Formula & Symmetry & System & experiment & Functional & Remark & Result \\
\hline
SnPbSTe & R3m & - & - & MACE-MPA-0 (machine-learned potential) & - & volume 30.6 Å³ per atom \\
Mg2Pt & P6222 & - & - & PBE & - & density of states within about 0.4 eV of the Fermi level 0.350 states/eV per atom \\
In$_2$GaP$_3$ & P3m1, trigonal & biaxial ε$_∥$ = +1%, (0001) plane & - & r2SCAN & - & calculated band gap 0.74 eV \\
tetragonal CuMnAs & - & biaxial ε$_∥$ = -3%, (001) plane & - & MACE-MPA-0 (machine-learned potential) & - & volume 14.2 Å³ per atom \\
ordered SrHf$_{0.5}$Ti$_{0.5}$O$_3$ & Pmm2, orthorhombic & biaxial ε$_∥$ = +1.5%, (010) plane & - & PBEsol & - & energy relative to the unstrained cell 4.952 meV/atom; mean in-plane stress, positive in tension 4.178 GPa \\
ordered BiSbSe$_{0.5}$Te$_{2.5}$ & - & freestanding sheet, uniaxial ε = +0.75% along the shortest lattice translation & - & HSE06+D3(BJ) & - & calculated band gap 1.01 eV \\
LaYAl2O6 & Imm2 & - & - & PBEsol & - & electron effective mass 0.79 electron masses \\
Nb$_4$Pd$_3$P$_8$ & P-4m2, tetragonal & at a pressure of 6 GPa & - & PBEsol & - & density of states within about 0.4 eV of the Fermi level 0.407 states/eV per atom \\
ScBSb$_2$ & Pmma, orthorhombic & - & - & HSE06 & - & calculated band gap 0.00 eV \\
beta-lithium aluminide & - & biaxial ε$_∥$ = +1%, (111) plane & - & PBE & - & lowest optical phonon at the zone centre (negative if imaginary) 261.4 cm⁻¹ \\
zinc oxide (ZnO) & F-43m, cubic & - & a = 4.463 Å (zinc blende); ZnO (zincite, P63mc): density = 5.7 g/cm³ & PBEsol & - & density 5.704 g/cm³; mean distance to the nearest neighbour 1.974 Å; lattice constant a 4.559 Å; mean distance from the Zn site to its 4 nearest neighbours 1.974 Å \\
zinc blende ZnSe & - & - & electron mass = 0.17 m_e (zincblende, 300 K, density-of-states) & PBE & - & electron effective mass 0.09 electron masses \\
Cd$_3$Mn$_2$O$_5$ & P-1, triclinic & - & - & PBE+U & - & formation energy -1.58 eV per atom \\
ordered Ge$_{0.125}$Si$_{0.875}$C & P3m1, trigonal & ε = +1.5% along [0001], all other strain components zero & - & PBE & - & electron effective mass 0.36 electron masses \\
MoReSe$_4$ & P-6m2, hexagonal & - & - & vdW-DF-cx & doubtful: it includes the strain energy of another functional's geometry & formation energy -0.33 eV per atom \\
Ga$_4$AsN$_3$ & P-43m, cubic & - & - & SCAN & - & volume 13.8 Å³ per atom \\
SnSi$_5$C$_6$ & R3, rhombohedral & (0001) in-plane biaxial strain of +1.6%, no out-of-plane cell relaxation & - & PBEsol & - & mean distance to the nearest neighbour 1.924 Å; shortest distance from Sn to its first shell of neighbours 2.122 Å; longest distance from Sn to its first shell of neighbours 2.142 Å \\
FeNi9 & P-6m2 & - & - & EAM (force field) & - & elastic constant C44 50.08 GPa \\
Mg$_4$Al$_6$O$_{12}$S & I-43m, cubic & - & - & PBE & - & static dielectric constant 5.6 \\
Pb2SeTe & P3m1 & on the lattice of Hg2SeTe & - & MACE-MPA-0 (machine-learned potential) & without LO-TO splitting & highest zone-center phonon 130 cm⁻¹ \\
ordered TaAs$_{0.5}$P$_{0.5}$ & Imm2, orthorhombic & - & - & PBE & - & longest distance from As to its first shell of neighbours 2.625 Å \\
ordered Sn$_{0.75}$Ge$_{0.25}$Se & Pm, monoclinic & biaxial ε$_∥$ = +0.5%, (001) plane & - & optB88-vdW & - & hole mass (harmonic mean over directions) 0.411 m_e; energy relative to the unstrained cell 0.352 meV/atom; mean in-plane stress, positive in tension 0.384 GPa \\
ZrMoN$_2$ & P-3m1, trigonal & - & - & PBE & - & lattice constant a 2.968 Å; lattice constant c 5.846 Å; density 8.013 g/cm³; mean distance to the nearest neighbour 2.227 Å; shortest distance from Mo to its first shell of neighbours 2.201 Å; longest distance from Mo to its first shell of neighbours 2.201 Å \\
hcp Ag & P63/mmc & started as hcp & - & revPBE & doubtful & mean Fermi velocity 13.22 10⁵ m/s \\
LaYRh6Al4 & P6/mmm & on the lattice of LaYRh6Sn4 & - & WC & doubtful & density of states within about 0.4 eV of the Fermi level 0.713 states/eV per atom \\
SnZnSe$_2$ & - & freestanding sheet & - & PBE & - & calculated band gap 1.42 eV \\
WMoSi4 & Cmme & - & - & r2SCAN & - & formation energy -0.38 eV per atom \\
Na3As-type rubidium arsenide & P6$_3$/mmc, hexagonal & biaxial ε$_∥$ = -1%, (0001) plane & - & PBE & - & volume 44.2 Å³ per atom \\
fcc gold & - & - & shear modulus = 28 GPa (fcc, 293 K), Young's modulus = 77 GPa (298 K, commercially pure), C11 = 186 GPa (fcc, single crystal, 298 K), C12 = 169.7 GPa (single crystal, 0 K), C44 = 42.3 GPa (single crystal, 298 K) & EAM (force field) & - & shear modulus (Hill average) 27.53 GPa; Young's modulus (Hill average) 78.29 GPa; elastic constant C11 186.5 GPa; elastic constant C12 157.5 GPa; elastic constant C44 42.21 GPa \\
ordered CdS$_{0.5}$Te$_{0.5}$ & P3m1, trigonal & biaxial ε$_∥$ = +0.75%, (0001) plane & - & HSE06 & - & calculated band gap 0.71 eV \\
ordered Hg$_{0.8}$Zn$_{0.2}$Te & I-4m2, tetragonal & biaxial ε$_∥$ = +1.5%, (110) plane & - & AM05 & - & volume 35.0 Å³ per atom \\
MgHg3Zn4S8 & Pm & +2.25% uniaxial strain along [100], other dimensions held & - & PBEsol & - & mean distance to the nearest neighbour 2.393 Å; shortest distance from Zn to its first shell of neighbours 2.319 Å; longest distance from Zn to its first shell of neighbours 2.432 Å \\